## La5AlO9 (P3m1)
PBEsol results
electron effective mass: 0.84 m_e

## NaAg4Br5 (C2/m), +1.6% isotropic strain within the (001) plane
GFN1-xTB (tight binding) results
electron effective mass: 0.52 m_e

## Y2Sc3In2N7 (R3m), +0.5% biaxial strain in the (0001) plane
PBEsol results
electron effective mass: 0.44 m_e

## YAlO3 (Imma), -0.75% uniaxial strain along [001]
PBEsol results
electron effective mass: 0.77 m_e

## Ga5AlSb6 (Cm)
PBEsol results
remark: doubtful: the gap is so narrow that the bands may be inverted
electron effective mass: 0.02 m_e

## AlBN2 (P-4m2), -2.4% isotropic strain within the (001) plane
LDA results
electron effective mass: 0.49 m_e

## Ba2BiTaS6 (Fm-3m)
PBEsol results
electron effective mass: 0.59 m_e

## ordered AlIn0.5Ga0.5O3 (P-6m2), 6 GPa
LDA results
electron effective mass: 0.30 m_e

## ZrSnSi2O8 (Immm)
r2SCAN results
electron effective mass: 0.38 m_e

## InGaAlSb3 (Cc)
r2SCAN results
electron effective mass: 0.05 m_e

## yttrium niobate (Cmmm), 2.5 GPa
PBE results
electron effective mass: 0.87 m_e

## tungsten(VI) dichloride dioxide (Pmc21), ε_[100] = -1%, uniaxial
PBEsol results
remark: doubtful
electron effective mass: 0.65 m_e

## ordered W0.5Mo0.5S1.5Se0.5 (P3m1)
r2SCAN+D3(BJ) results
electron effective mass: 0.58 m_e

## ordered ZnIn0.5Al1.5O4 (R-3m), 12 GPa
r2SCAN+D3(BJ) results
electron effective mass: 0.35 m_e

## Zn3SSeTe (P3m1)
PBE+D3(BJ) results
electron effective mass: 0.11 m_e

## diamond (carbon), 4 GPa
r2SCAN results
electron effective mass: 0.38 m_e
measured: C (diamond, Fd-3m) at ambient pressure: electron mass = 0.386 m_e (single crystal, conductivity, time-resolved cyclotron resonance)

## Al5Sb3Bi2 (R3m)
PBE results
electron effective mass: 0.03 m_e

## GaBP2 (P-4m2)
AM05 results
electron effective mass: 0.25 m_e

## AgLi3H8N4 (I-4)
revTPSS results
electron effective mass: 0.51 m_e

## CdMnTe2 (Cm)
PBE results
electron effective mass: 0.15 m_e

## GeSi2N4 (Pm), +2% isotropic strain within the (001) plane
PBE results
electron effective mass: 0.38 m_e

## ordered Ge1.5Si1.5N4 (C2)
PBEsol results
electron effective mass: 0.37 m_e

## B4 zinc(II) oxide, ε_[1-100] = +2%, uniaxial
LDA results
electron effective mass: 0.15 m_e
measured: unstrained ZnO (P63mc): electron mass = 0.24 mₑ

## Na2Ti3Cl8 (R3m)
r2SCAN results
remark: doubtful
electron effective mass: 5.00 m_e